Formula  Space group  Case  Functional  Remark  ω<sub>max</sub>(Γ) [cm⁻¹]  experimental value
CuGeSbTe  #160  +1.2% [0001]/[11-20] shear strain  DFT (r2SCAN)  without LO-TO splitting  237  -
HfZrSnS<sub>6</sub>  #8  +2% biaxial strain in (001), no Poisson relaxation  PET-MAD-S 1.6+D3(BJ) (machine-learned potential)  without LO-TO splitting  331  -
Y<sub>3</sub>GaAlN<sub>5</sub>  #160  in the In<sub>3</sub>GaAlN<sub>5</sub> lattice  DFT-PBEsol  without LO-TO splitting  841  -
LiTiIrSn  #216  -  DFT (r2SCAN)  without LO-TO splitting  401  -
TiAg3  P63/mmc  -1% biaxial strain in the (0001) plane  DFT-PBEsol  without LO-TO splitting  209  -
Ag<sub>2</sub>SCl<sub>6</sub>  #12  -  HISS  without LO-TO splitting  310  -
ZnSb<sub>2</sub>Te  #160  -  PBEsol+D3  without LO-TO splitting  213  -
LaHBr2  R3m  -  PET-MAD-S 1.6+D3(BJ) (machine-learned potential)  without LO-TO splitting  928  -
LaPtGa<sub>3</sub>  #107  -  hybrid DFT (HSE06)  without LO-TO splitting  220  -
MgB2SeS3  Cm  -  hybrid DFT (HSE06)  without LO-TO splitting  805  -
GeSi<sub>6</sub>C  #156  +1.5% biaxial strain in (0001), no Poisson relaxation  hybrid DFT (HSE06)  without LO-TO splitting  652  -
YScIn<sub>2</sub>N<sub>4</sub>  #123  -  DFT-PBEsol  without LO-TO splitting  499  -
KTaF<sub>6</sub>  #166  -  DFT (r2SCAN)  without LO-TO splitting  693  -
InGaAlP3  C2221  -  DFT-PBEsol  without LO-TO splitting  423  -
ZrGeO4  I41/a  +1.5% biaxial strain in the (001) plane, other dimensions held  DFT-PBEsol  without LO-TO splitting  733  unstrained ZrGeO4 (I41/a): highest zone-centre phonon = 802 cm⁻¹ (powder, Raman spectroscopy)
GdVO<sub>4</sub>  #125  -  hybrid DFT (HSE06)  without LO-TO splitting  850  GdVO4 (I41/a): highest zone-centre phonon = 830 cm⁻¹ (Raman)
La<sub>2</sub>MgZnN  #123  under 1.5 GPa  hybrid DFT (HSE06)  without LO-TO splitting  537  -
Sn<sub>3</sub>S<sub>4</sub>Se<sub>2</sub>  #12  -  r2SCAN+D3(BJ)  without LO-TO splitting  327  -
IrCu<sub>4</sub>Al<sub>3</sub>  #156  -  DFT-PBEsol  without LO-TO splitting  388  -
HfZrPtS<sub>6</sub>  #156  -  rVV10  without LO-TO splitting  335  -
SnB<sub>2</sub>ZrS<sub>3</sub>O<sub>3</sub>  #1  in the PbB<sub>2</sub>ZrS<sub>3</sub>O<sub>3</sub> lattice  DFT-PBEsol  without LO-TO splitting  1271  -
Nb<sub>4</sub>Se<sub>3</sub>S  #187  under 10 GPa  DFT (r2SCAN)  without LO-TO splitting  396  -
PdRh2Zn  I-4m2  -  DFT-PBEsol  without LO-TO splitting  243  -
Mg<sub>2</sub>RuGa<sub>3</sub>  #166  (0001)-plane biaxial strain: -3%  SevenNet-l3i5 (machine-learned potential)  without LO-TO splitting  317  -
TiTaCu<sub>2</sub>  #47  -  PET-OMAD-S (machine-learned potential)  without LO-TO splitting  255  -
LiInSe<sub>2</sub>  #166  -  DFT-PBEsol  without LO-TO splitting  270  -
zinc-blende SiGe  -  (110)-plane biaxial strain: +1.2%  DFT-PBEsol  without LO-TO splitting  401  Si0.5Ge0.5 (diamond-type random alloy, Fd-3m): highest zone-centre phonon = 490 cm⁻¹ (film, 300 K, Raman scattering)
Rb<sub>2</sub>MgSiSe<sub>4</sub>  #121  in the Rb<sub>2</sub>MgSiS<sub>4</sub> lattice  MACE-MPA-0 (machine-learned potential)  without LO-TO splitting  409  -
K2Ag2ThS4  C2/m  -  DFT (r2SCAN)  without LO-TO splitting  284  -
Pb<sub>3</sub>CdSe<sub>2</sub>Te<sub>2</sub>  #160  -  DFT-PBEsol  without LO-TO splitting  173  -
PbCdSTe  #156  -  PET-OMAD-S (machine-learned potential)  without LO-TO splitting  238  -
Ti<sub>2</sub>ZrS<sub>4</sub>Se<sub>2</sub>  #156  (0001)-plane biaxial strain: +1%  rVV10  without LO-TO splitting  332  -